{"compound": "HfTi4N", "space_group": "C2/c", "method": "PET-MAD-S 1.6 (machine-learned potential)", "Voigt–Reuss–Hill shear modulus [GPa]": 63.85, "VRH Young's modulus [GPa]": 164.1, "Poisson's ratio from the Hill-averaged bulk and shear moduli": 0.285, "longitudinal sound velocity vl (polycrystalline) [km/s]": 5.640, "speed of sound (shear waves, polycrystal) [km/s]": 3.091, "θD from elastic constants [K]": 408.0}
{"compound": "Bi2SbAsS6Se2", "space_group": "P1", "method": "PET-MAD-S 1.6 (machine-learned potential)", "Voigt–Reuss–Hill shear modulus [GPa]": 6.01, "VRH Young's modulus [GPa]": 15.93, "Poisson's ratio from the Hill-averaged bulk and shear moduli": 0.325, "longitudinal sound velocity vl (polycrystalline) [km/s]": 2.297, "speed of sound (shear waves, polycrystal) [km/s]": 1.171, "θD from elastic constants [K]": 125.1}
{"compound": "CrSi2", "space_group": "Fddd", "method": "DFT-LDA", "Voigt–Reuss–Hill shear modulus [GPa]": 149.6, "VRH Young's modulus [GPa]": 365.5, "Poisson's ratio from the Hill-averaged bulk and shear moduli": 0.222, "longitudinal sound velocity vl (polycrystalline) [km/s]": 8.920, "speed of sound (shear waves, polycrystal) [km/s]": 5.334, "θD from elastic constants [K]": 781.1, "measured": "CrSi2 (P6222): shear modulus = 153.3 GPa (single crystal), Young's modulus = 347 GPa, Poisson's ratio = 0.16 (single crystal), Debye temperature = 793 K (single crystal, from elastic constants, from the single-crystal elastic constants of Nakamura)"}
{"compound": "ZrVMoN3", "space_group": "I4mm", "method": "MACE-MPA-0 (machine-learned potential)", "Voigt–Reuss–Hill shear modulus [GPa]": 81.45, "VRH Young's modulus [GPa]": 221.3, "elastic tensor component C11 [GPa]": 440.5, "elastic tensor component C12 [GPa]": 254.0, "elastic tensor component C13 [GPa]": 145.9, "elastic tensor component C33 [GPa]": 402.4}
{"compound": "Pd3Zn2In", "space_group": "P4/mmm", "method": "PET-MAD-S 1.6 (machine-learned potential)", "Voigt–Reuss–Hill shear modulus [GPa]": 36.56, "VRH Young's modulus [GPa]": 99.93, "elastic tensor component C11 [GPa]": 143.3, "elastic tensor component C12 [GPa]": 118.4, "elastic tensor component C13 [GPa]": 113.1, "elastic tensor component C33 [GPa]": 149.2}
{"compound": "ordered HgSe0.8Te0.2", "space_group": "R3m", "method": "Stillinger-Weber (force field)", "Voigt–Reuss–Hill shear modulus [GPa]": 17.07, "VRH Young's modulus [GPa]": 45.84, "elastic tensor component C11 [GPa]": 72.19, "elastic tensor component C12 [GPa]": 37.06, "elastic tensor component C13 [GPa]": 35.27, "elastic tensor component C33 [GPa]": 78.01}
{"compound": "Ag5Au3", "space_group": "P2/m", "method": "MACE-MPA-0 (machine-learned potential)", "Voigt–Reuss–Hill shear modulus [GPa]": 25.64, "VRH Young's modulus [GPa]": 70.66, "Poisson's ratio from the Hill-averaged bulk and shear moduli": 0.378, "longitudinal sound velocity vl (polycrystalline) [km/s]": 3.163, "speed of sound (shear waves, polycrystal) [km/s]": 1.401, "θD from elastic constants [K]": 179.8}
{"compound": "GdCN2F", "space_group": "Cmcm", "method": "DFT (PBEsol)", "Voigt–Reuss–Hill shear modulus [GPa]": 49.01, "VRH Young's modulus [GPa]": 123.5, "highest spin magnetic moment among all atomic sites [μB]": 6.791, "Poisson's ratio from the Hill-averaged bulk and shear moduli": 0.260, "longitudinal sound velocity vl (polycrystalline) [km/s]": 4.983, "speed of sound (shear waves, polycrystal) [km/s]": 2.838}
{"compound": "Ir2PtMn", "space_group": "Pmmm", "method": "MACE-MPA-0 (machine-learned potential)", "Voigt–Reuss–Hill shear modulus [GPa]": 115.3, "VRH Young's modulus [GPa]": 299.1, "highest Γ-point phonon frequency of the simulation cell [cm^-1]": 203.4, "Poisson's ratio from the Hill-averaged bulk and shear moduli": 0.297, "longitudinal sound velocity vl (polycrystalline) [km/s]": 4.665, "speed of sound (shear waves, polycrystal) [km/s]": 2.505}
{"compound": "Hg5ZnSTe5", "space_group": "P3m1", "method": "DFT (PBEsol)", "Voigt–Reuss–Hill shear modulus [GPa]": 14.36, "VRH Young's modulus [GPa]": 38.87, "elastic tensor component C11 [GPa]": 62.90, "elastic tensor component C12 [GPa]": 36.76, "elastic tensor component C13 [GPa]": 30.01, "elastic tensor component C33 [GPa]": 79.71}
{"compound": "ScFe5", "space_group": "P6/mmm", "method": "MACE-MPA-0 (machine-learned potential)", "Voigt–Reuss–Hill shear modulus [GPa]": 79.57, "VRH Young's modulus [GPa]": 196.7, "elastic tensor component C11 [GPa]": 220.1, "elastic tensor component C12 [GPa]": 67.71, "elastic tensor component C13 [GPa]": 72.41, "elastic tensor component C33 [GPa]": 255.1}
{"compound": "Y2Co2CPb2", "space_group": "C2/m", "method": "PET-OMat-S (machine-learned potential)", "Voigt–Reuss–Hill shear modulus [GPa]": 31.43, "VRH Young's modulus [GPa]": 82.55, "Poisson's ratio from the Hill-averaged bulk and shear moduli": 0.313, "longitudinal sound velocity vl (polycrystalline) [km/s]": 3.646, "speed of sound (shear waves, polycrystal) [km/s]": 1.901, "θD from elastic constants [K]": 234.5}
{"compound": "Cu2SiTe3", "space_group": "Cm", "system": "Cm order", "method": "PET-MAD-S 1.6 (machine-learned potential)", "Voigt–Reuss–Hill shear modulus [GPa]": 19.62, "VRH Young's modulus [GPa]": 52.65, "highest Γ-point phonon frequency of the simulation cell [cm^-1]": 346.9, "energy relative to the ordered Cc structure [meV/atom]": 63.60, "Poisson's ratio from the Hill-averaged bulk and shear moduli": 0.342, "longitudinal sound velocity vl (polycrystalline) [km/s]": 3.792}
{"compound": "In2Al5P5As2", "space_group": "R3m", "method": "MACE-MPA-0 (machine-learned potential)", "Voigt–Reuss–Hill shear modulus [GPa]": 36.23, "VRH Young's modulus [GPa]": 94.84, "elastic tensor component C11 [GPa]": 141.7, "elastic tensor component C12 [GPa]": 59.08, "elastic tensor component C13 [GPa]": 48.46, "elastic tensor component C33 [GPa]": 149.0}
{"compound": "Y2Ni3RhB4C2", "space_group": "C222", "method": "MACE-MPA-0 (machine-learned potential)", "Voigt–Reuss–Hill shear modulus [GPa]": 70.90, "VRH Young's modulus [GPa]": 187.0, "Poisson's ratio from the Hill-averaged bulk and shear moduli": 0.319, "longitudinal sound velocity vl (polycrystalline) [km/s]": 6.441, "speed of sound (shear waves, polycrystal) [km/s]": 3.323, "θD from elastic constants [K]": 493.7}
{"compound": "C8H9N3O2Se2", "space_group": "P-1", "system": "with the lattice vectors of C8H9N3O2S2", "method": "r2SCAN+D3(BJ)", "Voigt–Reuss–Hill shear modulus [GPa]": 8.41, "VRH Young's modulus [GPa]": 22.31, "Poisson's ratio from the Hill-averaged bulk and shear moduli": 0.327}
{"compound": "AgCu8", "space_group": "I4/mmm", "method": "PET-OMat-S (machine-learned potential)", "Voigt–Reuss–Hill shear modulus [GPa]": 40.93, "VRH Young's modulus [GPa]": 111.4, "elastic tensor component C11 [GPa]": 194.9, "elastic tensor component C12 [GPa]": 84.55, "elastic tensor component C13 [GPa]": 123.3, "elastic tensor component C33 [GPa]": 150.8}
{"compound": "PbGeS2", "space_group": "P4/mmm", "method": "r2SCAN meta-GGA", "Voigt–Reuss–Hill shear modulus [GPa]": 38.11, "VRH Young's modulus [GPa]": 94.89, "elastic tensor component C11 [GPa]": 109.9, "elastic tensor component C12 [GPa]": 60.80, "elastic tensor component C13 [GPa]": 15.08, "elastic tensor component C33 [GPa]": 156.5}
{"compound": "Rh2Pt2Ni3Al7", "space_group": "P4/mmm", "method": "MACE-MPA-0 (machine-learned potential)", "Voigt–Reuss–Hill shear modulus [GPa]": 58.59, "VRH Young's modulus [GPa]": 159.1, "elastic tensor component C11 [GPa]": 235.0, "elastic tensor component C12 [GPa]": 151.3, "elastic tensor component C13 [GPa]": 173.9, "elastic tensor component C33 [GPa]": 211.0}
{"compound": "wurtzite ZnS", "space_group": "P63mc", "method": "Stillinger-Weber (force field)", "Voigt–Reuss–Hill shear modulus [GPa]": 22.23, "VRH Young's modulus [GPa]": 61.01, "elastic tensor component C11 [GPa]": 111.0, "elastic tensor component C12 [GPa]": 64.78, "elastic tensor component C13 [GPa]": 63.19, "elastic tensor component C33 [GPa]": 111.5, "measured": "shear modulus = 33.3 GPa (single crystal), Young's modulus = 87.3 GPa (single crystal), C11 = 122 GPa (single crystal, ultrasonic), C12 = 60 GPa (single crystal, ultrasonic), C13 = 50.9 GPa, C33 = 140.8 GPa"}
{"compound": "Pt3ZrO", "space_group": "Pm-3m", "system": "with the lattice vectors of Ti3ZrO", "method": "DFT (PBEsol)", "Voigt–Reuss–Hill shear modulus [GPa]": 36.84, "VRH Young's modulus [GPa]": 105.3, "elastic tensor component C11 [GPa]": 432.9, "elastic tensor component C12 [GPa]": 157.1, "elastic tensor component C44 [GPa]": 8.40, "Poisson's ratio from the Hill-averaged bulk and shear moduli": 0.429}
{"compound": "Al5P2As2Sb", "space_group": "C2", "system": "with the lattice vectors of Ga5P2As2Sb", "method": "r2SCAN meta-GGA", "Voigt–Reuss–Hill shear modulus [GPa]": 44.94, "VRH Young's modulus [GPa]": 113.6, "Poisson's ratio from the Hill-averaged bulk and shear moduli": 0.265, "longitudinal sound velocity vl (polycrystalline) [km/s]": 6.407, "speed of sound (shear waves, polycrystal) [km/s]": 3.626}
{"compound": "CsAgCdS2", "space_group": "I-4m2", "method": "SevenNet-0 (machine-learned potential)", "Voigt–Reuss–Hill shear modulus [GPa]": 9.55, "VRH Young's modulus [GPa]": 24.82, "elastic tensor component C11 [GPa]": 43.69, "elastic tensor component C12 [GPa]": 10.87, "elastic tensor component C13 [GPa]": 12.55, "elastic tensor component C33 [GPa]": 28.97}
{"compound": "Co2Fe5Ni5", "space_group": "C2/m", "method": "EAM (force field)", "remark": "doubtful: it relaxed to a cell whose proportions differ from the given one's by over 8%", "Voigt–Reuss–Hill shear modulus [GPa]": 51.79, "VRH Young's modulus [GPa]": 138.9, "Poisson's ratio from the Hill-averaged bulk and shear moduli": 0.342, "longitudinal sound velocity vl (polycrystalline) [km/s]": 5.035, "speed of sound (shear waves, polycrystal) [km/s]": 2.470, "θD from elastic constants [K]": 368.5}
{"compound": "Sc2CoAgAl4", "space_group": "Amm2", "method": "SevenNet-0 (machine-learned potential)", "Voigt–Reuss–Hill shear modulus [GPa]": 23.62, "VRH Young's modulus [GPa]": 65.59, "Poisson's ratio from the Hill-averaged bulk and shear moduli": 0.389, "longitudinal sound velocity vl (polycrystalline) [km/s]": 5.416, "speed of sound (shear waves, polycrystal) [km/s]": 2.313, "θD from elastic constants [K]": 301.9}
{"compound": "K2SnI6", "space_group": "P21/c", "method": "PET-OMat-S (machine-learned potential)", "Voigt–Reuss–Hill shear modulus [GPa]": 1.87, "VRH Young's modulus [GPa]": 5.08, "relative energy vs. the Fm-3m polymorph [meV/atom]": -33.10, "Poisson's ratio from the Hill-averaged bulk and shear moduli": 0.360, "longitudinal sound velocity vl (polycrystalline) [km/s]": 1.475, "speed of sound (shear waves, polycrystal) [km/s]": 0.691}
{"compound": "NaScSe2", "space_group": "P63/mmc", "method": "DFT (PBEsol)", "Voigt–Reuss–Hill shear modulus [GPa]": 24.96, "VRH Young's modulus [GPa]": 63.52, "elastic tensor component C11 [GPa]": 95.08, "elastic tensor component C12 [GPa]": 28.18, "elastic tensor component C13 [GPa]": 23.94}
{"compound": "Cu6GeWSe8", "space_group": "F-43m", "method": "PET-OMAD-S (machine-learned potential)", "Voigt–Reuss–Hill shear modulus [GPa]": 18.95, "VRH Young's modulus [GPa]": 50.90, "elastic tensor component C11 [GPa]": 70.44, "elastic tensor component C12 [GPa]": 45.69, "elastic tensor component C44 [GPa]": 25.23, "Poisson's ratio from the Hill-averaged bulk and shear moduli": 0.343}
{"compound": "MnZnF4", "space_group": "P-1", "method": "DFT (PBEsol)", "remark": "not the ground state", "Voigt–Reuss–Hill shear modulus [GPa]": 27.57, "VRH Young's modulus [GPa]": 75.13, "highest spin magnetic moment among all atomic sites [μB]": 4.327, "Poisson's ratio from the Hill-averaged bulk and shear moduli": 0.363, "longitudinal sound velocity vl (polycrystalline) [km/s]": 5.327, "speed of sound (shear waves, polycrystal) [km/s]": 2.473}
{"compound": "Pb2Sn2SeS3", "space_group": "Cmmm", "method": "MACE-MPA-0 (machine-learned potential)", "Voigt–Reuss–Hill shear modulus [GPa]": 22.16, "VRH Young's modulus [GPa]": 58.03, "Poisson's ratio from the Hill-averaged bulk and shear moduli": 0.309, "longitudinal sound velocity vl (polycrystalline) [km/s]": 3.548, "speed of sound (shear waves, polycrystal) [km/s]": 1.864, "θD from elastic constants [K]": 207.1}
{"compound": "BeO", "space_group": "Fm-3m", "method": "r2SCAN meta-GGA", "Voigt–Reuss–Hill shear modulus [GPa]": 155.8, "VRH Young's modulus [GPa]": 390.0, "elastic tensor component C11 [GPa]": 325.4, "elastic tensor component C12 [GPa]": 229.8, "elastic tensor component C44 [GPa]": 324.3, "measured": "BeO (P63mc): shear modulus = 162 GPa, Young's modulus = 345 GPa"}
{"compound": "C28H14I2N4", "space_group": "P-1", "method": "PET-MAD-S 1.6+D3(BJ) (machine-learned potential)", "remark": "doubtful: it relaxed to a cell whose proportions differ from the given one's by over 8%", "Voigt–Reuss–Hill shear modulus [GPa]": 4.78, "VRH Young's modulus [GPa]": 12.56, "Poisson's ratio from the Hill-averaged bulk and shear moduli": 0.313}